[HSE06 hybrid DFT] AgAlSe₂SiTe₂ (C2): formation energy = -0.48 eV/atom
[GFN1-xTB (tight binding)] Cu4I3Cl (P-43m): volume = 27.4 Å³/atom
[PET-OMat-S (machine-learned potential)] MnSn₂ (I4/mcm), Lu_Sn center, 1 of 16 replaced: substitution energy = -0.55 eV
[DFT (PBEsol)] Al₂NP (P3m1), Se_P center (site 2 of 2), 1 of 8 replaced: substitution energy = 0.12 eV
[HSE06 hybrid DFT] Ga₃Ir₂NiTi₃ (P6̄2m): formation energy = -0.88 eV/atom
[r2SCAN+rVV10] L12 Fe₃Ge, Pd_Ge center, 1 of 8 replaced (remark: doubtful: the k-mesh, or the interpolation on it, may be too coarse): net spin moment of the cell = 60.44 μB
[HSE06 hybrid DFT] delafossite AgAlO2 (R-3m): calculated widest gap near the Fermi level = 2.841 eV, calculated gap between filled and empty levels = 2.841 eV [experiment: band gap 3.2 eV (3-layer polytype, powder, diffuse reflectance)]
[HSE06 hybrid DFT] PPd₆Sb₂ (P6̄2m) (remark: doubtful: it includes the strain energy of another functional's geometry): formation energy = -0.60 eV/atom
[PET-OMat-S (machine-learned potential)] Te₄VZr₂ (C2/m): formation energy = -0.74 eV/atom
[PET-OMat-S (machine-learned potential)] Au₃GeLa (Cm): volume = 21.9 Å³/atom
[DFT (PBEsol)] Hg₅Mn₂, (100)-oriented film, thickness ≈ 10 Å: magnetic moment = 1.11 μB/atom
[DFT-LDA] RhBiS2 (R-3m), O substituting for S, 1 in 14 (remark: doubtful: it includes the strain energy of another functional's geometry): substitution energy = -0.34 eV